Calculated properties

Task: estimate the GGA-PBE result for the gallium nitride GaN [P6_3/mmc, #194].
Answer: V/N 10.0 Å³ per atom
As measured, GaN (P63mc) has a volume of 11.52 Å³/atom (diffraction).